First-principles data

Q: What does r²SCAN+rVV10 give for BePbS$_2$ (P3m1)?
A: The volume is 22.4 Å³ per atom.

Task: estimate the MACE-MPA-0 (machine-learned potential) result for ordered Hf$_{0.5}$Ti$_{0.5}$Si$_{0.5}$Ge$_{0.5}$O$_4$ (I$\bar{4}$m2).
Answer: volume 10.9 Å³ per atom

Q: What does AM05 give for ordered Sc$_{0.5}$In$_{0.5}$N (R$\bar{3}$m)?
A: The volume is 12.0 Å³ per atom.

Q: What does DFT-r2SCAN give for Mg2GeZnS4 (P4mm, no. 99)?
A: The volume is 17.8 Å³ per atom.

Task: estimate the PET-OMAD-S+D3(BJ) (machine-learned potential) result for ordered NaBr$_{0.75}$Cl$_{0.25}$ (Pm$\bar{3}$m) (pressurized to 1.5 GPa).
Answer: volume 22.5 Å³ per atom

Q: What does rev-vdW-DF2 give for NbNI (P$\bar{6}$m2)?
A: The volume is 19.7 Å³ per atom.

Q: What does PET-OMat-S (machine-learned potential) give for NbLi$_7$O$_6$ (R3) (-2% equibiaxial strain in (0001))?
A: The volume is 9.2 Å³ per atom.

Measurements on InAs (F-43m) find a volume of 27.79 Å³/atom (diffraction).
Task: estimate the DFT-PBEsol result for 2H-InAs.
Answer: volume 28.2 Å³ per atom

Task: estimate the DFT-PBEsol result for Mg$_2$AsF (R$\bar{3}$m) (pressurized to 10 GPa).
Answer: volume 14.4 Å³ per atom

Q: What does DFT (LDA) give for ordered Mg$_{0.75}$Zn$_{0.25}$O (Cm)?
A: The volume is 11.7 Å³ per atom.

Task: estimate the PET-MAD-S 1.6 (machine-learned potential) result for Nb4C3Si (P63/mmc).
Answer: volume 12.6 Å³ per atom

Task: estimate the DFT-r2SCAN result for Si$_8$CGe$_7$ (C2) (+0.75% equibiaxial strain in (001)).
Answer: volume 19.7 Å³ per atom

Q: What does MACE-MPA-0 (machine-learned potential) give for ordered NaTa$_{0.5}$Nb$_{0.5}$O$_3$ (Fm$\bar{3}$m)?
A: The volume is 12.8 Å³ per atom.

Q: What does DFT-PBEsol give for Mo$_3$W$_4$ (I4mm)?
A: The volume is 15.9 Å³ per atom.

Q: What does SevenNet-l3i5 (machine-learned potential) give for AlFe$_3$O$_6$ (R3)?
A: The volume is 10.1 Å³ per atom.

Task: estimate the DFT-PBEsol result for Fe$_6$Ta$_7$ (R$\bar{3}$m).
Answer: volume 14.1 Å³ per atom